Calculated properties

At the PET-MAD-S 1.6 (machine-learned potential) level, alpha-BiB3O6 (+2.25% biaxial strain parallel to (100), zero out-of-plane strain) (remark: doubtful: it relaxed to a cell whose proportions differ from the given one's by over 8%; without LO-TO splitting) shows a highest optical phonon frequency at Γ of 1415 1/cm. Experimentally, unstrained BiB3O6 (C2) has a highest zone-centre phonon of 1484 cm⁻¹ (single crystal, 300 K, polarized infrared reflectivity). At the GFN1-xTB (tight binding) level, rock-salt VC (space group Fm-3m) (-0.8% biaxial strain in the (001) plane) (remark: without LO-TO splitting) shows a highest optical phonon frequency at Γ of 458 1/cm. According to GFN1-xTB (tight binding), AlB7N4P4 (space group Pmm2) (remark: without LO-TO splitting) has a highest optical phonon frequency at Γ of 1215 1/cm. According to MACE-MPA-0 (machine-learned potential), SrAl2HfO6 (space group R32) (remark: without LO-TO splitting) has a highest optical phonon frequency at Γ of 776 1/cm. According to PBE, Sc3YAlN5 (space group R3m) (remark: without LO-TO splitting) has a highest optical phonon frequency at Γ of 652 1/cm. According to PET-OMat-S+D3(BJ) (machine-learned potential), α-quartz SiO2 (space group P3121) (+2% biaxial strain in the (0001) plane) (remark: without LO-TO splitting) has a highest optical phonon frequency at Γ of 1129 1/cm. As measured, unstrained SiO2 (P3221) has a highest zone-centre phonon of 1157 cm⁻¹ (1.5 K, infrared reflectivity fit). According to r2SCAN, InAlO3 (space group P6_3/mmc) (remark: without LO-TO splitting) has a highest optical phonon frequency at Γ of 784 1/cm. At the PET-OMAD-S (machine-learned potential) level, Cd2HgTe3 (space group I-4m2) (ε_biax = -1.6% in the (001) plane) (remark: without LO-TO splitting) shows a highest optical phonon frequency at Γ of 151 1/cm.